First-principles data

Q: What does r2SCAN meta-GGA give for hexagonal hafnium mononitride (P-6m2, No. 187)?
A: The largest site-resolved magnetic moment is 0.09 μ_B, the volume magnetization μ_0M is 0.00 T, the unsigned degree of spin polarisation at E_F is 0.00 % and the ferromagnetic stabilization energy relative to the lowest competing magnetic order is -17 meV per magnetic atom.

Q: What does r2SCAN meta-GGA give for cubic Gd3MgO (Pm-3m, No. 221)?
A: The largest site-resolved magnetic moment is 7.08 μ_B, the volume magnetization μ_0M is 0.00 T, the unsigned degree of spin polarisation at E_F is 0.00 % and the ferromagnetic stabilization energy relative to the lowest competing magnetic order is -16 meV per magnetic atom.

Q: What does r2SCAN meta-GGA give for rhombohedral HfAl (R-3m, No. 166) (remark: the magnetic order is undecided)?
A: The largest site-resolved magnetic moment is 0.05 μ_B, the volume magnetization μ_0M is 0.01 T, the unsigned degree of spin polarisation at E_F is 1 % and the ferromagnetic stabilization energy relative to the lowest competing magnetic order is 1 meV per magnetic atom.

Q: What does r2SCAN meta-GGA give for B2 TiCo (Pm-3m)?
A: The largest site-resolved magnetic moment is 1.40 μ_B, the volume magnetization μ_0M is 0.39 T, the unsigned degree of spin polarisation at E_F is 66 % and the ferromagnetic stabilization energy relative to the lowest competing magnetic order is 84 meV per magnetic atom.

Q: What does r2SCAN meta-GGA give for Sc2BO (P-3m1)?
A: The largest site-resolved magnetic moment is 0.24 μ_B, the volume magnetization μ_0M is 0.00 T, the unsigned degree of spin polarisation at E_F is 0.00 % and the ferromagnetic stabilization energy relative to the lowest competing magnetic order is -6 meV per magnetic atom.

Q: What does r2SCAN meta-GGA give for Ti5SnN2 (Cmmm)?
A: The largest site-resolved magnetic moment is 0.47 μ_B, the volume magnetization μ_0M is 0.00 T, the unsigned degree of spin polarisation at E_F is 0.00 % and the ferromagnetic stabilization energy relative to the lowest competing magnetic order is -28.3 meV per magnetic atom.

Task: estimate the r2SCAN meta-GGA result for tetragonal Mn3Fe3Co2Ni4 (P4mm, No. 99).
Answer: largest site-resolved magnetic moment 3.76 μ_B, volume magnetization μ_0M 2.26 T, unsigned degree of spin polarisation at E_F 63 % and ferromagnetic stabilization energy relative to the lowest competing magnetic order 21 meV per magnetic atom

Task: estimate the r2SCAN meta-GGA result for Ni3In (P63/mmc).
Answer: largest site-resolved magnetic moment 0.43 μ_B, volume magnetization μ_0M 0.00 T, unsigned degree of spin polarisation at E_F 0.00 % and ferromagnetic stabilization energy relative to the lowest competing magnetic order -5 meV per magnetic atom

Task: estimate the r2SCAN meta-GGA result for tetragonal Fe11Co7Al2 (P-4m2, No. 115).
Answer: largest site-resolved magnetic moment 3.00 μ_B, volume magnetization μ_0M 2.03 T, unsigned degree of spin polarisation at E_F 15 % and ferromagnetic stabilization energy relative to the lowest competing magnetic order 78 meV per magnetic atom

Task: estimate the r2SCAN meta-GGA result for Ba2Mn3Sb2O2 (I4/mmm).
Answer: largest site-resolved magnetic moment 4.11 μ_B, volume magnetization μ_0M 0.00 T, unsigned degree of spin polarisation at E_F 0.00 % and ferromagnetic stabilization energy relative to the lowest competing magnetic order -238 meV per magnetic atom
In the lab, it shows an ordered moment of 3.56 μB (single crystal, for Mn, 6 K, single-crystal neutron diffraction).

Task: estimate the r2SCAN meta-GGA result for trigonal Zn2Mn3Cr3VSbS8 (P31m, No. 157) (remark: the magnetic order is undecided).
Answer: largest site-resolved magnetic moment 4.25 μ_B, volume magnetization μ_0M 0.00 T, unsigned degree of spin polarisation at E_F 0.00 % and ferromagnetic stabilization energy relative to the lowest competing magnetic order -30.5 meV per magnetic atom

Q: What does r2SCAN meta-GGA give for rhombohedral Hf2Os3Ge (R-3m, No. 166)?
A: The largest site-resolved magnetic moment is 0.38 μ_B, the volume magnetization μ_0M is 0.00 T, the unsigned degree of spin polarisation at E_F is 0.00 % and the ferromagnetic stabilization energy relative to the lowest competing magnetic order is -5 meV per magnetic atom.

Q: What does r2SCAN meta-GGA give for orthorhombic V3CoB4 (Pmm2, No. 25)?
A: The largest site-resolved magnetic moment is 1.04 μ_B, the volume magnetization μ_0M is 0.00 T, the unsigned degree of spin polarisation at E_F is 0.00 % and the ferromagnetic stabilization energy relative to the lowest competing magnetic order is -15 meV per magnetic atom.

Task: estimate the r2SCAN+rVV10 result for Sc6CuSn2 (P-62m).
Answer: largest site-resolved magnetic moment 0.48 μ_B, volume magnetization μ_0M 0.27 T, unsigned degree of spin polarisation at E_F 48 % and ferromagnetic stabilization energy relative to the lowest competing magnetic order 16 meV per magnetic atom

Q: What does r2SCAN meta-GGA give for hexagonal Ti6BeGe2 (P-62m, No. 189)?
A: The largest site-resolved magnetic moment is 0.55 μ_B, the volume magnetization μ_0M is 0.00 T, the unsigned degree of spin polarisation at E_F is 0.00 % and the ferromagnetic stabilization energy relative to the lowest competing magnetic order is -16 meV per magnetic atom.

Task: estimate the r2SCAN meta-GGA result for orthorhombic Nb2CoIr2 (Cmmm, No. 65).
Answer: largest site-resolved magnetic moment 1.44 μ_B, volume magnetization μ_0M 0.00 T, unsigned degree of spin polarisation at E_F 0.00 % and ferromagnetic stabilization energy relative to the lowest competing magnetic order -22 meV per magnetic atom